Simulation summary

NbSbO₅ (P1̄); HSE06; computed band-gap energy 4.23 eV
VCuTlCs₂Te₄ (P2₁2₁2₁); HSE06; computed band-gap energy 1.36 eV
Y2ReO5 (I4/m); HSE06; computed band-gap energy 2.02 eV
BaMg2Si2O7 (Cmcm); HSE06; computed band-gap energy 6.06 eV
Pd2H3 (Fdd2); r2SCAN; computed band-gap energy 0.00 eV
calcium peroxide (C2/c); HSE06; computed band-gap energy 5.26 eV
La₃CI₆ (P1̄); G0W0 with spin-orbit coupling; computed band-gap energy 1.41 eV
Ta₇Ca₆N₁₄ (R3̄); r2SCAN; computed band-gap energy 0.00 eV
Ta₂TiO₄N₂ (P1̄); r²SCANh; computed band-gap energy 3.17 eV
Ni₃Zn₂O₈ (C2/m); r²SCAN+U; computed band-gap energy 1.06 eV
V₄Hf₃N₈ (P6₃/mmc); HSE06; computed band-gap energy 0.34 eV
Ba₂SiAs₄ (I4̄2d); HSE06; computed band-gap energy 1.23 eV
In3GaSe3 (Pnnm); HSE06; computed band-gap energy 0.88 eV
HfTe₂O₆ (P2₁/c); r²SCAN+rVV10; computed band-gap energy 3.85 eV
OsRuRe₁₄ (P6̄m2); r2SCAN; computed band-gap energy 0.00 eV
sillenite TiBi₁₂O₂₀; G0W0 with spin-orbit coupling; computed band-gap energy 3.52 eV; vs lab value: band gap 3.1 eV (optical absorption edge)
lanthanum titanium oxynitride (I2₁2₁2₁); r2SCAN; computed band-gap energy 1.60 eV
Al₅Mn₆Si₆ (I4/mmm); HSE06; computed band-gap energy 0.00 eV
Sn₅AlOs₄Zr₅Li₅ (I4̄); r²SCANh; computed band-gap energy 0.78 eV
xenon dihydride (R3̄m), without spin polarization; r²SCAN+rVV10; computed band-gap energy 2.70 eV
Bi₄As₄O₁₁S (Pc); DD-RSH-CAM with spin-orbit coupling; computed band-gap energy 3.18 eV
Rb₃As₉P₂ (Pbcn); r²SCAN+rVV10; computed band-gap energy 1.71 eV
Sn₃Pd₄Ca₂ (Cmce); r2SCAN; computed band-gap energy 0.00 eV
Sr₃CoC₃N₃ (P6₃/m); r2SCAN; computed band-gap energy 1.24 eV